Compound	Space group	Case	expt.	Method	Remark	Result
Pb2SnHgTe4	P2/m, No. 10	-	-	MS2	-	theoretical bandgap energy 0.00 eV
Pb4SnSe4Te	R3m	-	Pb4SnSe4Te (alloy, Fm-3m): band gap = 0.14 eV (300 K, handbook value)	PBEsol	doubtful: the gap is so narrow that the bands may be crossed or inverted	theoretical minimum direct band gap 0.118 eV
PdNi8CuSn2	P3m1, No. 156	-	-	MACE-MPA-0 (machine-learned potential)	without LO-TO splitting	highest-frequency Γ mode without LO–TO splitting 221 1/cm
MnPt5Ga4	P4/mmm, No. 123	-	-	MACE-MPA-0 (machine-learned potential)	-	formation energy -0.51 eV atom⁻¹
Sr2SH2	P-3m1, No. 164	+2.25% shear, axes [1-100] and [0001]	-	WC	-	median optical transition energy E_med 6.230 eV
H2Pb2O3	P-3m1, No. 164	-	-	MS-B86bl	doubtful: it includes the strain energy of another functional's geometry	formation energy -0.77 eV atom⁻¹
ZrSnSe4	-	free-standing 2D crystal, biaxial strain ε_∥ = +0.5%	-	PET-MAD-S 1.6 (machine-learned potential)	-	energy difference ΔE with respect to the unstrained lattice 0.505 meV/atom; average in-plane stress (tensile positive) 0.376 N/m
Ba2SnOS3	Immm	-	-	r²SCAN	-	CBM effective mass 0.34 m_e
SrMg2Pt4Si4	I-42m	at 5 GPa	-	HSE06	-	theoretical bandgap energy 0.00 eV
Fe5CoNi4	Cmmm, No. 65	-	-	EAM (force field)	-	polycrystalline shear modulus in the Voigt-Reuss-Hill approximation 49.48 GPa; Hill-averaged Young's modulus 132.7 GPa; Poisson's ratio (Voigt–Reuss–Hill average) 0.341; longitudinal sound velocity v_l (polycrystalline) 4.947 km/s; transverse sound velocity v_t of the polycrystalline aggregate 2.429 km/s; elastic Debye temperature θ_D 361.4 K
Sc2In2P3F3	C2	-1.5% uniaxial strain along [010]	-	evGW0@r²SCAN	-	theoretical bandgap energy 1.44 eV
zinc orthovanadate (Zn3V2O8)	R-3m, No. 166	(0001) biaxial strain, ε = -2%	unstrained Zn3V2O8 (Cmce): density = 5000 kg/m³	HSE06	-	cell length a 5.897 Å; cell parameter along the c axis 14.08 Å; theoretical density 5.004 g/cc; mean nearest-neighbor separation 1.782 Å; shortest Zn nearest-neighbour distance 2.038 Å; maximum first-shell bond length around zinc 2.125 Å
CaO6Cl2	C2/c, No. 15	lattice fixed to that of CaO6Br2	-	r²SCAN	-	mean nearest-neighbor separation 1.605 Å; average Cl-site bond length (3 nearest neighbors) 1.499 Å
FeNb2S6	Cm, No. 8	Cm-type order, 56% pairs of dissimilar atoms	-	r²SCAN+rVV10	-	volume per atom 18.5 A^3/atom
Mo3InO9	P6mm, No. 183	uniaxial strain ε = +2.4% along [0001]	-	PBEsol+DMFT	-	maximum long-time d-shell magnetic moment in the paramagnetic phase 0.297 μ_B; maximum short-time (τ = 0) d-shell moment 1.574 μ_B; m*/m_band 1.378
CoIn3	P4_2/mnm, No. 136	uniaxial strain ε = +0.75% along [110]	-	r²SCAN	-	average lateral strain -0.227 %